DFT results

We ran HSEsol on Co3CeB2 (P6/mmm) and found that its heat of formation is -0.31 eV/atom. When xenotime-type lutetium phosphate is calculated with MS2, Reuss's bound, as under hydrostatic pressure, the compression modulus is 159 GPa. Measurements on it find a bulk modulus of 169.3 GPa (Hill average of elastic constants measured by Brillouin scattering). When BaFeSi4O10 (P4/ncc) is calculated with DFT-PBE (remark: in its own antiferromagnetic order), the magnetic moment per atom is 0.00 Bohr magnetons per atom. We ran B3LYP on scheelite-type calcium molybdate (on the r2SCAN structure) and found that its theoretical Eg (direct) is 5.21 eV. In experiments on CaMoO4 (I41/a), the band gap is 3.87 eV (powder, optical band gap). When skutterudite cobalt triarsenide (Im-3) is calculated with LAK, the volume is 18.1 Å^3/atom. When it is measured, the volume is 17.26 Å³/atom (diffraction). When orpiment (As2S3) (P21/c) is calculated with HSE06+D3, the heat of formation is -0.15 eV/atom. Experimentally, it has a formation enthalpy of -96.2 kJ/mol (orpiment, 298.15 K). We ran r2SCAN+D3 on Ce15B8N25 (R-3c) and found that its length of lattice vector a is 14.164 Å and its lattice parameter c is 20.838 Å. Experiment gives it a = 14.5, c = 21.155 Å (diffraction). We ran DD-RSH-CAM with spin-orbit coupling on ilmenite sodium bismuthate (R-3) (on the r2SCAN structure) and found that its theoretical Eg (direct) is 3.96 eV. When zirconium trisulfide (ZrS3) (P21/m) is calculated with r2SCAN+rVV10, the volume is 20.9 Å^3/atom. We ran DFT (LDA) on o-FeLuO3 and found that its volume is 9.5 Å^3/atom. When it is measured, the volume is 10.94 Å³/atom (diffraction). We ran G0W0 from r2SCAN on ZnErCsSe3 (Cmcm) (on the r2SCAN+rVV10 structure) (remark: 4f levels left out) and found that its theoretical band gap is 3.86 eV. In experiments on ZnErCsSe3 (Cmcm), the optical gap is 2.56 eV (for the face normal to the 10.9 Å axis, at an unstated temperature, by optical absorption, on a single crystal). We ran RPA on hcp Hf (P63/mmc) (on the r2SCAN structure) and found that its compression modulus is 113 GPa. In experiments on Hf (P63/mmc), the bulk modulus is 109 GPa (hcp). When KSb (P21/c) is calculated with DFT-PBEsol, the volume is 37.3 Å^3/atom. In experiments on it, the volume is 37.95 Å³/atom (diffraction). When Hg3AsS4Br (P63mc) (on the r2SCAN structure) is calculated with LAK, the theoretical band gap is 2.00 eV. Experimentally, Hg3AsS4Br (P63mc) has a band gap of 2.43 eV (optical absorption). We ran revPBE+D3 on beta-cesium sulfate and found that its highest Γ-point phonon frequency including LO-TO splitting is 1099 cm⁻¹. When cesium silver bismuth chloride double perovskite (Fm-3m) is calculated with rev-vdW-DF2, the isotropic shear modulus is 10.4 GPa, the polycrystalline elastic modulus E is 27.9 GPa, the ν (polycrystalline) is 0.339, the elastic stiffness constant C11 is 48.0 GPa, the elastic stiffness constant C12 is 19.2 GPa and the elastic stiffness constant C13 is 19.2 GPa. As measured, Cs2AgBiCl6 (Fm-3m) has a C11 of 42.8 GPa (single crystal, 293 K, Brillouin light scattering) and a C12 of 21.2 GPa (single crystal, 293 K, Brillouin light scattering). When fluorite-type strontium chloride (Fm-3m) is calculated with r2SCAN+D4, the theoretical Eg (direct) is 5.98 eV. Measurements on it find a band gap of 7.5 eV (Cl K and L2). We ran r2SCAN0 on strontium hexaboride (SrB6) (Pm-3m) and found that its theoretical Eg (direct) is 1.13 eV. Measurements on it find a band gap of 1.0 eV (cubic hexaboride (CaB6 type), 20 K, ARPES). When gamma-silver iodide is calculated with DFT (LDA), the high-frequency dielectric constant is 5.93. As measured, it has an electronic permittivity of 4.9 (zincblende). When chalcopyrite FeAgSe2 is calculated with rev-vdW-DF2, the volume is 23.5 Å^3/atom. When CaTe2O5 (P21/c) is calculated with r2SCANh, the theoretical Eg (direct) is 4.77 eV. When PtTe (R-3m) is calculated with vdW-DF2, the longitudinal wave velocity vl is 2.61 km s⁻¹, the transverse elastic wave velocity is 1.37 km s⁻¹ and the θ_Debye is 146 K. When gold(III) chloride (AuCl3) (P21/c) is calculated with r2SCAN-L, the theoretical band gap is 1.28 eV. When barium orthovanadate (Ba3V2O8) (R-3m) is calculated with r2SCANh, the length of lattice vector a is 5.780 Å and the lattice parameter c is 21.299 Å. In experiments on Ba3V2O8 (R-3m), a = 5.762, c = 21.29 Å (Sr3(PO4)2 type, single crystal, X-ray diffraction).